First-principles data

Within HISS, Na incorporated on the Al sublattice (Na_Al) in calcium titanate-type magnesium aluminate (1/12 substitution) is found to have a calculated max. energy gap near E_F of 5.942 eV, a calculated occupied-unoccupied gap of 1.962 eV, a total magnetic moment per cell of 2 μ_B and a maximum local spin moment of 0.747 μ_B.

Within HSE06, CoSb2-type iridium pernitride is found to have a calculated max. energy gap near E_F of 1.153 eV and a calculated occupied-unoccupied gap of 1.153 eV.

Within TASK, a neutral vacancy on the La sublattice (V_La) (next to 3 F) in La2Se2HF (P-6m2, no. 187) (24 atoms/cell) (remark: doubtful: the moment doesn't fit the electron count, so bands are partly filled on this k-mesh) is found to have a calculated max. energy gap near E_F of 3.425 eV and a calculated occupied-unoccupied gap of 0.000 eV.

Within PBEsol, Ba substituting for K (9-fold site) in K2HZnSbS4 (P-1) (1 in 8) is found to have a calculated max. energy gap near E_F of 1.796 eV and a calculated occupied-unoccupied gap of 0.000 eV.

Within LDA, a neutral native Ga interstitial (Ga_i) in Ga4AlP4As (I-4m2, no. 119) (50 atoms/cell) is found to have a calculated max. energy gap near E_F of 1.098 eV and a calculated occupied-unoccupied gap of 0.000 eV.

Experimentally, CdI2 (phase not stated) has a band gap of 3.1 eV (bulk). Within HSE06+D3(BJ), 8H-cadmium iodide (P3m1, no. 156) is found to have a calculated max. energy gap near E_F of 3.198 eV and a calculated occupied-unoccupied gap of 3.198 eV.

Within HSE06, a neutral vacancy on the O sublattice (v_O) (3-fold site) in BaVS2O8 (R-3, no. 148) (36 atoms/cell) is found to have a calculated max. energy gap near E_F of 4.008 eV, a calculated occupied-unoccupied gap of 4.008 eV, a total magnetic moment per cell of 9 μ_B and a maximum local spin moment of 2.462 μ_B.

As substituting for S (next to 1 Mo and 2 W) in a sheet of WMoS2Te2 (1 in 12) was studied in r2SCAN, where its calculated max. energy gap near E_F equals 0.760 eV and its calculated occupied-unoccupied gap equals 0.101 eV.

Within HSE06, AuO (P21/c) is found to have a calculated max. energy gap near E_F of 1.024 eV and a calculated occupied-unoccupied gap of 1.024 eV.

K2NaNbO4 (I-4, no. 82) was studied in HSE06, where its calculated max. energy gap near E_F equals 5.482 eV and its calculated occupied-unoccupied gap equals 5.482 eV.

Within PBEsol0, a neutral Al-on-In antisite (Al_In) (site 2 of 5) in In5AlN6 (P3m1, no. 156) (36 atoms/cell) is found to have a calculated max. energy gap near E_F of 1.555 eV and a calculated occupied-unoccupied gap of 1.555 eV.

Measurements on KGdS2 (R-3m) find an optical gap of 3.76 eV (at room temperature, from photoluminescence excitation spectra, on an Eu-doped single crystal). Within PBEsol, N incorporated on the S sublattice (N_S) in KGdS2 (R-3m, no. 166) (7.14% N-doped) is found to have a calculated max. energy gap near E_F of 1.704 eV and a calculated occupied-unoccupied gap of 0.000 eV.

In experiments on undoped CuGaS2 (chalcopyrite, I-42d), the band gap is 2.44 eV. Within DD-RSH-CAM, Bi incorporated on the S sublattice (Bi_S) in chalcopyrite copper gallium sulfide (1/16 substitution) (remark: doubtful) is found to have a calculated max. energy gap near E_F of 0.875 eV.

Within DD-PBE0, a neutral vacancy on the Th sublattice (V_Th) in Rb2ThCl2I4 (C2/m, no. 12) (36 atoms/cell) is found to have a calculated max. energy gap near E_F of 3.792 eV and a calculated occupied-unoccupied gap of 3.792 eV.

A neutral Fe-on-Ca antisite (Fe_Ca) in Ca2FeSbO6 (P2_1/c, no. 14) (40 atoms/cell) was studied in r2SCAN (remark: not the ground state), where its calculated max. energy gap near E_F equals 1.314 eV and its calculated occupied-unoccupied gap equals 0.120 eV.

Within r2SCAN, a neutral vacancy on the Cd sublattice (V_Cd) (site 5 of 6) in ordered CdS0.875Se0.125 (Pmm2, no. 25) (32 atoms/cell) is found to have a calculated max. energy gap near E_F of 1.474 eV and a calculated occupied-unoccupied gap of 0.000 eV.

Pd substituting for Si in In2Si2O7 (Fd-3m) (1 in 8) was studied in DD-r2SCANH, where its calculated max. energy gap near E_F equals 5.017 eV and its calculated occupied-unoccupied gap equals 5.017 eV.

Within r2SCAN, a neutral Se vacancy (site 2 of 3) in Pb7S3Se3Te (P1) (28-atom cell) is found to have a calculated max. energy gap near E_F of 0.680 eV and a calculated occupied-unoccupied gap of 0.680 eV.

Zn3S2Te (R3m) was studied in HSE06, where its calculated max. energy gap near E_F equals 1.325 eV and its calculated occupied-unoccupied gap equals 1.325 eV.

Within HSE06, Ga incorporated on the Ge sublattice (Ga_Ge) in NaGeSbO5 (C2/c, no. 15) (1/6 substitution) is found to have a calculated max. energy gap near E_F of 3.196 eV, a calculated occupied-unoccupied gap of 0.655 eV, a total magnetic moment per cell of 1 μ_B and a maximum local spin moment of 0.336 μ_B.

In experiments on BaZrO3 (cubic perovskite, Pm-3m), the band gap is 5.3 eV. Within HSEsol, barium zirconate (BaZrO3) (I4/mcm, no. 140) is found to have a calculated max. energy gap near E_F of 4.627 eV and a calculated occupied-unoccupied gap of 4.627 eV.

In experiments on YVO4 (I41/amd), the band gap is 3.8 eV (zircon, single crystal, optical absorption and reflectance). Within DD-RSH-CAM, wakefieldite (yttrium orthovanadate) is found to have a calculated max. energy gap near E_F of 6.296 eV and a calculated occupied-unoccupied gap of 6.296 eV.

Within DSH, Mn substituting for In in wolframite-type InVO4 (P2/c) (1 in 4) is found to have a calculated max. energy gap near E_F of 3.100 eV, a calculated occupied-unoccupied gap of 3.100 eV, a total magnetic moment per cell of 4 μ_B and a maximum local spin moment of 3.643 μ_B.

Experimentally, undoped In3PAs2 (alloy, F-43m) has a band gap of 0.7 eV (0 K, transmission edge and photoluminescence). Ga incorporated on the In sublattice (Ga_In) (site 4 of 6) in In3PAs2 (Pm, no. 6) (1/12 substitution) was studied in HSE06, where its calculated max. energy gap near E_F equals 0.686 eV and its calculated occupied-unoccupied gap equals 0.686 eV.